Simulation summary

Formula, Symmetry, Case, Method, Remark, Result, measured
NbMoN2, P63/mmc, -, PBE, -, average volume per atom 10.5 Å³ per atom, -
trigonal NbWS3Se, "P3m1, no. 156", "neutral V(S) defect (site 1 of 3), 24-atom host supercell, chemical potentials taken from the elemental phases", LDA, doubtful: it includes the strain energy of another functional's geometry, defect formation enthalpy ΔHf 3.93 eV, -
rhombohedral LaNi2Si (lanthanum nickel silicide), "R-3m, no. 166", "(11-20) surface plane, thickness t = 6.0 Å", PBEsol, -, "near-Fermi-level density of states (DOS, window half-width ≈ 0.2 eV) 1.016 states/eV per atom", -
SnGe, Imm2, -, SevenNet-0 (machine-learned potential), -, average volume per atom 30.1 Å³ per atom, -
tetragonal Ta-Nb-W-Ru compound TaNb2WRu2, "P4mm, no. 99", "Bi(Ta) defect, substituted fraction x = 1/4", r²SCAN, -, lattice parameter a 3.207 Å; c-axis lattice parameter 9.563 Å; ⟨d⟩ from the doped site to its 8 NNs 2.839 Å; relative variation of the volume per atom 1.368 %, -
cubic CsRbSnI6 (cesium rubidium tin iodide), "F-43m, no. 216", "Te(I) defect, 16.7% Te substitution", PBEsol, "doubtful: the moment doesn't fit the electron count, so bands are partly filled on this k-mesh", total magnetic moment per cell 0.815 Bohr magnetons; highest spin moment of any atom 0.329 Bohr magnetons, -
rutile VO2, -, -, PBE, -, formation enthalpy -2.29 eV per atom, formation enthalpy -713 kJ/mol (tetragonal)
TiNbC2, R-3m, "(11-20) surface, 9.3 Å film", LDA, -, WF 4.18 eV, -
trigonal CdZnTe2 (cadmium zinc telluride), "P3m1, no. 156", "Li(Zn) defect, substituted fraction x = 1/9", PBEsol, doubtful: it includes the strain energy of another functional's geometry, substitution energy E_sub -0.37 eV, -
MnSb (manganese antimonide), -, "thin (10-10)-oriented layer, approx. thickness 10 Å, P instead of the outermost Sb", PBEsol, -, average nearest-neighbour interatomic distance 2.562 Å; vertical height h between the lowest and highest atoms 8.200 Å; nearest-neighbour separation between a substitutional atom and the host film 2.438 Å, -
Li18Si7Ge, P3m1, -, r²SCAN, -, "near-Fermi-level density of states (DOS, window half-width ≈ 0.4 eV) 0.194 states/eV per atom", -
monoclinic CdGeZn2Sn2O8, "C2/m, no. 12", -, PBEsol, -, average volume per atom 12.8 Å³ per atom, -
tetragonal InGaSe2 (indium gallium selenide), "P4/mmm, no. 123", -, vdW-DF-C09, -, "near-Fermi-level density of states (DOS, window half-width ≈ 0.2 eV) 0.417 states/eV per atom; average vF 7.692 10⁵ m/s", -
monoclinic In3GaSe4 (indium gallium selenide), "Cm, no. 8", "ultrathin sheet, 1L", PBE+D3(BJ), -, cleavage energy Ecl 0.30 J m⁻², -
monoclinic Hf3ZrS5Se3, "Pm, no. 6", "ultrathin sheet, 2-layer", r2SCAN+D3(BJ), -, E_vac − E_CBM 5.22 eV, -
TiAs, P63/mmc, "(11-20) surface, 7.2 Å film", PBE, doubtful: it includes the strain energy of another functional's geometry, E_surf 1.35 J m⁻², -
orthorhombic WVO4 (tungsten vanadium oxide), "Cmmm, no. 65", "(010) surface plane, thickness t = 13.7 Å", WC, doubtful: it includes the strain energy of another functional's geometry, E_surf 0.91 J m⁻², -
hexagonal MoSeTe, "P-6m2, no. 187", "Nb(Mo) defect (next to 6 Se), substituted fraction x = 1/8", LDA, -, calculated energy separation between the highest filled and lowest empty states 0.000 eV, -
hexagonal BP, "P-6m2, no. 187", "ultrathin sheet, 2-layer", rev-vdW-DF2, doubtful, VBM depth below vacuum 5.36 eV, -
Ta-W compound TaW, -, "thin (100)-oriented layer, approx. thickness 8 Å, Mo instead of the outermost Ta", r²SCAN, -, "near-Fermi-level density of states (DOS, window half-width ≈ 0.2 eV) 1.191 states/eV per atom", -
monoclinic CaPbHfTiO6, "Pm, no. 6", -, SevenNet-0+D3(BJ) (machine-learned potential), -, Debye temperature (elastic) 365.1 K, -
monoclinic BiSb3SeTe5, "Cm, no. 8", "neutral H(i) defect, supercell of 30 atoms", LDA, -, calculated energy separation between the highest filled and lowest empty states 0.000 eV, -
monoclinic LuSc2N3 (lutetium scandium nitride), "C2/m, no. 12", "Ba(Lu) defect, substituted fraction x = 1/5", PBEsol, "doubtful: a missing or small moment may come from starting with too little spin, or none", total magnetic moment per cell 0.000 Bohr magnetons; highest spin moment of any atom 0.000 Bohr magnetons, -
rhombohedral CsICl2, "R-3m, no. 166", "(10-10) surface plane, thickness t = 3.6 Å", HSE06@PBE, -, calculated band gap 4.04 eV, -
GaAlO3, R-3, "(0001) surface, 8.9 Å film", PBE0@PBE, -, calculated lowest direct bandgap 6.019 eV, "GaAlO3 (alloy, R-3c): band gap 6.45 eV (film, XPS energy-loss onset)"
monoclinic HfZr2Ti3N6 (hafnium zirconium titanium nitride), "Cm, no. 8", "S(N) defect (next to 1 Hf, 3 Ti and 2 Zr), 16.7% S substitution", PBEsol, -, "near-Fermi-level density of states (DOS, window half-width ≈ 0.4 eV) 0.405 states/eV per atom", -
CsK3Se6, Cm, -, PBE, -, mean separation ⟨d⟩ between cesium and its 8 closest neighbors 3.675 Å; mean separation ⟨d⟩ between potassium and its 8 closest neighbors 3.537 Å, -
orthorhombic Sb2Te3, "Immm, no. 71", "(100) surface plane, thickness t = 8.6 Å", LDA, -, WF 4.69 eV, Sb2Te3 (R-3m): work function 4.45 eV (bulk material value)
hexagonal Ni2PAs, "P-6m2, no. 187", -, PBEsol, without LO-TO splitting, ω_max(Γ) 313 1/cm, -
rhombohedral Bi, -, "(10-11) surface plane, thickness t = 15.1 Å", PBE, -, E_surf 0.30 J m⁻², Bi (phase not stated): mean surface energy 0.55 J/m² (523 K)
monoclinic Ge4S2SeTe, "Pm, no. 6", "ultrathin sheet, 2-layer", LDA, -, orientationally averaged effective hole mass (harmonic average) 0.521 m₀, -
triclinic CaMg5W2O12 (calcium magnesium tungsten oxide), "P-1, no. 2", -, r²SCAN, -, theoretical density 5.499 g/cm3; average nearest-neighbour interatomic distance 1.953 Å; lattice parameter a 5.227 Å; lattice parameter b 5.366 Å; c-axis lattice parameter 7.778 Å; mean separation ⟨d⟩ between calcium and its 6 closest neighbors 2.305 Å, -